DFT results

tetradymite (Bi2Te2S) (R-3m), +6.75% shear strain between [1-100] and [0001] by SevenNet-l3i5+D3(BJ) (machine-learned potential) => energy relative to the unstrained cell 8.873 meV/atom, shear stress 1.233 GPa
La3CoGa5 (P-62m, #189) by PET-OMat-S (machine-learned potential) => lowest optical phonon at the zone centre (negative if imaginary) 73.19 cm⁻¹
Ti4CoAg3 (P4/mmm, #123) by PET-OMat-S (machine-learned potential) => bulk modulus 112 GPa
CO2 (R-3m, #166), external pressure of 0.5 GPa by PET-OMat-S+D3(BJ) (machine-learned potential) => volume 14.5 Å³/atom [expt.: CO2 (Pa-3) at ambient pressure: volume = 14.82 Å³/atom (150 K, diffraction)]
Co3Si (P6_3/mmc, #194), -3% uniaxial deformation along [1-100] by r2SCAN => volume 10.0 Å³/atom
Ba2ZnS3 (Pnma, #62) by optB88-vdW => calculated band gap 2.01 eV [expt.: band gap = 3.18 eV (powder, optical absorption spectrum)]
Na2PbMnP2O8 (P-3m1) by PBEsol => largest spin moment on one atom 4.477 μB
Ni3CuAl2 (P3m1) by r2SCAN => density of states within about 0.2 eV of the Fermi level 0.675 states/eV per atom, shear modulus (Hill average) 61.23 GPa, Young's modulus (Hill average) 163.4 GPa, elastic constant C11 254.2 GPa, elastic constant C12 118.2 GPa, elastic constant C13 100.3 GPa
Ag7Pb3 (C2/m, #12), external pressure of 7.5 GPa by r2SCAN => longest distance from Ag to its first shell of neighbours 3.162 Å, change in volume -8.085 %
ordered Ba0.5Sr0.5Zn (R3m, #160) by PBEsol => formation energy -0.16 eV/atom
Hf3Br2Cl4 (P3m1, #156), under biaxial strain of -0.75% in the (0001) plane by TASK => calculated smallest direct gap 2.047 eV
CuNi3S4 (P-43m, #215) by PBEsol+SOC => density of states within about 0.2 eV of the Fermi level 0.932 states/eV per atom